Computed values

crystal  symmetry  case  experiment  method  remark  result
ordered Mg0.5Hg0.5Se0.5Te0.5  R3m, No. 160  uniaxial strain ∥ [1-100]: -4.5%, transverse dimensions constant  -  DFT (r2SCAN)  -  calculated band gap 0.6 eV
BiScSe2Te  -  isolated sheet  -  DFT-PBEsol  doubtful  electron affinity 3.8 eV
ordered Ta0.75Nb0.25Co2  R3m, No. 160  biaxially strained by +3% in the (0001) plane  -  DFT-PBE  -  magnetic moment 0.3 μB per atom
FeSeO4  Cmcm  -  -  DFT (r2SCAN)  not the ground state  magnetic moment 0.7 μB per atom
WTaRh3Al7  P312, No. 149  -  -  DFT (r2SCAN)  doubtful  density of states within about 0.4 eV of the Fermi level 0.611 states/eV per atom
delta-TaN  -  -  -  revPBE  doubtful  density of states within about 0.2 eV of the Fermi level 0.382 states/eV per atom
H2O  P42nm, No. 102  -  H2O (ice, P63/mmc): formation enthalpy -292.72 kJ/mol, or -1.0113 eV/atom (298 K)  r²SCAN+D3(BJ)  -  formation energy -1.1 eV per atom
hcp Mg  P63/mmc, No. 194  -  C44 16.4 GPa (experimental value quoted from the AIP Handbook), Poisson's ratio 0.291 (293 K, isotropic aggregate), longitudinal speed of sound 5770 m/s (mean value), transverse speed of sound 3.05 km/s (polycrystal, 295 K), Debye temperature 400 K (low-temperature value)  PET-OMat-S (machine-learned potential)  -  elastic constant C44 18.83 GPa; Poisson's ratio (Hill average) 0.241; longitudinal speed of sound in a polycrystal 5.691 km/s; transverse speed of sound in a polycrystal 3.325 km/s; elastic Debye temperature 387.9 K
LuScNi4O8  C2/m, No. 12  -  -  PET-OMat-S (machine-learned potential)  -  bulk modulus 148 GPa
marcasite-type RuTe2  -  -  RuTe2 (pyrite type, Pa-3): formation enthalpy -179 kJ/mol (298 K)  DFT-PBEsol  -  formation energy -0.4 eV per atom
NbAs  I41md  +2.4% biaxial strain in the (001) plane  unstrained NbAs (tetragonal NbAs-type, I41md): a = 3.452, c = 11.673 Å (300 K, powder XRD); unstrained NbAs (tetragonal, I41md): density 7.93 g/cm³  DFT-PBEsol  -  lattice constant a 3.524 Å; lattice constant c 11.32 Å; density 7.930 g/cm³; mean distance to the nearest neighbour 2.617 Å; shortest distance from Nb to its first shell of neighbours 2.617 Å; longest distance from Nb to its first shell of neighbours 2.647 Å
Fe2Co3Ni3  Pmmm, No. 47  uniaxial strain ∥ [100]: +2.4%, transverse dimensions constant  -  PET-OMat-S (machine-learned potential)  -  energy relative to the unstrained cell 4.598 meV/atom; uniaxial stress, positive in tension 5.491 GPa